With LAK, we obtain for InY₂N₃ [Immm] (remark: doubtful) a hole effective mass m_h* harmonically averaged over directions of 0.593 m_e.

With PBE, we obtain for ZrHfSnBaO₆ [R3m] a computed band-gap energy of 3.1 eV.

With MACE-MPA-0 (machine-learned potential), we obtain for TiFe₂SrO₆ [R3] a lowest zone-center optical phonon frequency (negative if imaginary) of 109.6 1/cm.

Calculations on orthorhombic sodium chromate with optB88-vdW (remark: doubtful) yield a conduction-band effective mass of 4.36 m_e.

In the lab, Sn (I4/mmm) shows a = 3.182, c = 5.831 Å (diffraction). In the lab, Sn (I41/amd) shows a density of 7.2984 g/cm³ (293 K). With PBE, we obtain for bct Sn [I4/mmm] (started as I4/mmm) a crystallographic density D_x of 7.069 g/cc, a nearest-neighbor distance averaged over all atoms of 3.334 Å, an a-axis length of 4.069 Å, a c-axis lattice parameter of 3.369 Å and a d_min(Sn–any atom) of 3.334 Å.

With PBE, we obtain for InAlTe3 [P63/mmc] (at 4 GPa) (remark: doubtful) an electronic DOS in a window of about ±0.2 eV centered on the Fermi energy of 0.126 states/eV per atom.

With PBE0@PBE, we obtain for MoSeTe [R3m] ([1-100]–[0001] shear strain: +1.5%) a computed band-gap energy of 1.6 eV.

Calculations on InSc₃Y₄N₈ [P2/m] with PBEsol yield an a-axis length of 5.728 Å, a unit-cell edge length b of 3.325 Å, a c-axis lattice parameter of 10.99 Å, a crystallographic density D_x of 5.766 g/cc, a nearest-neighbor distance averaged over all atoms of 2.311 Å and a lattice parameter β (conventional cell) of 99.37 degrees.

When TaP (I41md) is measured, the density is 11.143 g/cm³ (X-ray). Calculations on TaP [P-6m2] with PBEsol yield a crystallographic density D_x of 11.38 g/cc, a nearest-neighbor distance averaged over all atoms of 2.517 Å, an a-axis length of 3.282 Å, a c-axis lattice parameter of 3.314 Å and an average distance from the P site to its 6 nearest neighbors of 2.517 Å.

Calculations on ZnHgS₂ [R3m] with HSE06@PBE yield a computed band-gap energy of 1.4 eV.

With PBEsol, we obtain for Mn₂SrO₃ [Cmmm] an electronic DOS in a window of about ±0.2 eV centered on the Fermi energy of 0.408 states/eV per atom, a spin polarization around the Fermi energy of -31.98 % and a maximum spin magnetic moment on a single atom of 3.270 Bohr magnetons.

With LDA, we obtain for NbW₃Se₅Te₃ [P3m1] (remark: doubtful) an electronic DOS in a window of about ±0.4 eV centered on the Fermi energy of 0.291 states/eV per atom.

With PBEsol, we obtain for GaAl4P5 [R3m] a crystallographic density D_x of 2.710 g/cc, a nearest-neighbor distance averaged over all atoms of 2.364 Å, an a-axis length of 3.863 Å, a c-axis lattice parameter of 47.29 Å and an average distance from the P site to its 4 nearest neighbors of 2.365 Å.

With PBEsol, we obtain for TiHf₃N₄ [P2₁/m] (-2.4% (100) biaxial strain) an electronic DOS in a window of about ±0.4 eV centered on the Fermi energy of 0.318 states/eV per atom, an elastic strain energy of 22.98 meV per atom and a mean biaxial stress (tension positive) of -14.27 GPa.

Measurements on InP (F-43m) find a shear modulus of 34.3 GPa (isotropic average of measured elastic constants) and a Young's modulus of 86 GPa. With PET-OMat-S (machine-learned potential), we obtain for InP (indium phosphide) [P6₃/mmc] an isotropic shear modulus μ (Hill approximation) of 15.25 GPa, a VRH Young's modulus of 42.67 GPa and a total energy per atom referenced to the wurtzite (B4) structure of 302.4 meV per atom.

Calculations on NiPtFeMn [Pmmm] (uniaxial ε_[100] = +3%, ε_⊥ = 0) with PBE yield an electronic DOS in a window of about ±0.2 eV centered on the Fermi energy of 1.088 states/eV per atom, a spin polarization around the Fermi energy of -45.14 %, a maximum spin magnetic moment on a single atom of 3.408 Bohr magnetons, an elastic strain energy of 9.021 meV per atom and a stress along the uniaxial loading direction (positive for tension) of 7.274 GPa.

With LDA, we obtain for HgCdS₂ [P3m1] (-1% uniaxial strain parallel to [11-20]) a computed lowest direct bandgap of 0.172 eV.

Calculations on AlAuMn₂ [P4/mmm] with PBEsol yield a cell volume per atom of 15 A^3/atom.

With PET-OMAD-S (machine-learned potential), we obtain for MgPbSe₂ [P3m1] a cell volume per atom of 32 A^3/atom.

Calculations on PbSn [Pm-3m] with PBEsol yield an E_f of 0.0 eV atom⁻¹.

Calculations on Cu4Ga2O7 [P63/mmc] with PBEsol yield an electronic DOS in a window of about ±0.4 eV centered on the Fermi energy of 0.671 states/eV per atom, a spin polarization around the Fermi energy of -36.26 % and a maximum spin magnetic moment on a single atom of 0.491 Bohr magnetons.

With PBE, we obtain for NiTaHf₂Si₄ [Pm] an electronic DOS in a window of about ±0.2 eV centered on the Fermi energy of 0.445 states/eV per atom.

Calculations on In₅GaSbBi₅ [Pmm2] (-1% uniaxial strain parallel to [010]) with PBE+D3(BJ) yield an a-axis length of 4.887 Å, a unit-cell edge length b of 4.828 Å, a c-axis lattice parameter of 14.46 Å, a crystallographic density D_x of 8.812 g/cc, a nearest-neighbor distance averaged over all atoms of 3.079 Å and a minimum distance from Bi to its nearest neighbors of 3.052 Å.

Calculations on InAg₂Ni [P3m1] with RPBE (remark: without LO-TO splitting) yield a highest-frequency Γ mode without LO–TO splitting of 217 1/cm.